DFT results

compound & space group & system & theory & remark & result & observed \\
\hline
K2PdF4 & C2/m & - & HSE06 & - & a-axis length 9.968 Å; lattice constant b 6.008 Å; c-axis lattice parameter 4.237 Å; volumetric mass density 3.417 g/cm^3; nearest-neighbor distance averaged over all atoms 2.177 Å; angle between the a and c axes of the conventional cell 93.44 degrees & a = 9.752, b = 5.976, c = 4.202 Å (single crystal, single-crystal structure determination, on the paper's own axes) \\
Ti7BiGa4N4 & Cm & close pair & PET-OMAD-S (machine-learned potential) & - & E(pair) − E(isolated defects) -2.155 eV & - \\
tetragonal TiRh2Ni & P4/mmm & point defect Ni_Rh^{×}, 32-atom simulation cell & PBEsol & - & electronic density of states near the Fermi level (within about 0.4 eV) 0.887 states/eV per atom & - \\
trigonal BaIrSbO6 & P312 & (11-20) surface, film thickness 10.6 Å & HSE06 & - & electron affinity χ 4.71 eV & - \\
Hf5ZrVSb2 & Amm2 & - & WC & - & electronic density of states near the Fermi level (within about 0.4 eV) 0.779 states/eV per atom & - \\
Heusler YCu2In & Fm-3m & (1 1 0) surface, film thickness 4.6 Å & LDA & doubtful & electronic density of states near the Fermi level (within about 0.2 eV) 0.651 states/eV per atom & - \\
trigonal TlCdSbCl6 & P312 & - & PBEsol & - & a-axis length 6.832 Å; c-axis lattice parameter 6.850 Å & - \\
monoclinic Nb4Mo8IrRh3 & Cm & - & r2SCAN+SOC & doubtful: it includes the strain energy of another functional's geometry & ΔE_mix vs. Ama2 NbMo2Ir and Ama2 NbMo2Rh -0.963 meV per atom & - \\
Pt5In & - & (010) surface slab, approximately 8 Å thick, {110} in cubic notation & r2SCAN & - & E_vac − E_F 5.24 eV & - \\
YAgS2 & P2/m & - & r2SCAN & - & hole effective mass (harmonic mean over directions) 0.446 m₀ & - \\
trigonal Ga5AlN3As3 & P31m & (10-10) surface, film thickness 10.7 Å & r2SCAN & - & ionization potential 4.65 eV & - \\
triclinic MgZr5In6 & P-1 & point defect Sc_Zr (next to 8 In, 1 Mg and 3 Zr), 1 of 10 replaced & PBEsol & - & electronic density of states near the Fermi level (within about 0.4 eV) 0.614 states/eV per atom & - \\
tetragonal Ir2CoNiAl4 & P4/mmm & - & BLYP & - & electronic density of states near the Fermi level (within about 0.4 eV) 0.395 states/eV per atom; spin polarization near the Fermi level 6.65 %; maximum spin magnetic moment on a single atom 0.427 Bohr magnetons & - \\
cubic MgTiPtPd & F-43m & point defect Pt_Mg^{×}, 32-atom supercell, referenced to the pure elements & PET-OMat-S (machine-learned potential) & - & defect formation energy 0.45 eV & - \\
monoclinic TaPdNiTe3 & P2_1/m & two-dimensional structure, 2-layer & LDA (VWN) & - & electronic density of states near the Fermi level (within about 0.2 eV) 0.397 states/eV per atom & - \\
tetragonal BaPdInSn2 & I4mm & (1 0 0) surface, film thickness 9.7 Å & HISS & - & calculated E_gap 0.00 eV & - \\